Simulation summary

Q: What does MACE-MPA-0 (machine-learned potential) give for Cs2SnI6 [Fm-3m] (+1% biaxial strain in the (110) plane)?
A: The cell volume per atom is 49 Å3/atom.
In experiments on unstrained Cs2SnI6 (Fm-3m), the volume is 43.67 Å³/atom (293 K, diffraction).

Q: What does DFT (PBEsol) give for AgScSe2 [I41/amd] (remark: doubtful: it includes the strain energy of another functional's geometry)?
A: The relative energy vs. the P4/mmm polymorph is -55.64 meV/atom.

Q: What does DFT (PBE) give for CoAgRu2 [P6/mmm, no. 191]?
A: The ρ is 9.038 g/cm³, the mean NN distance is 2.512 Å, the lattice parameter a is 5.213 Å, the lattice parameter c is 8.642 Å and the mean distance between the Ru site and its first-shell neighbors is 2.722 Å.

Task: estimate the DFT (LDA) result for SnPb3S4 [Pm-3m, no. 221] (at the lattice parameters of SnPb3Se4).
Answer: lowest zone-centre optic mode frequency (negative when imaginary) -113.2 cm^-1

Q: What does PBE+D3(BJ) give for GeSi2O6 [C2, no. 5] (-2% equibiaxial strain in (001)) (remark: doubtful)?
A: The harmonic mean of the directional hole effective masses is 3.503 m_e.

Task: estimate the AM05 result for SrAl2Si2 [P-3m1, no. 164] (2 GPa).
Answer: cell volume per atom 21 Å3/atom

Q: What does DFT (PBE) give for CdZnGa4O8 [F-43m, no. 216] (+2.4% uniaxial strain parallel to [110])?
A: The electron band mass is 0.21 m_e.

Q: What does rVV10 give for VOCl [Pmmn, no. 59] (remark: without LO-TO splitting)?
A: The maximum zone-center phonon frequency (no LO-TO splitting) is 588 cm^-1.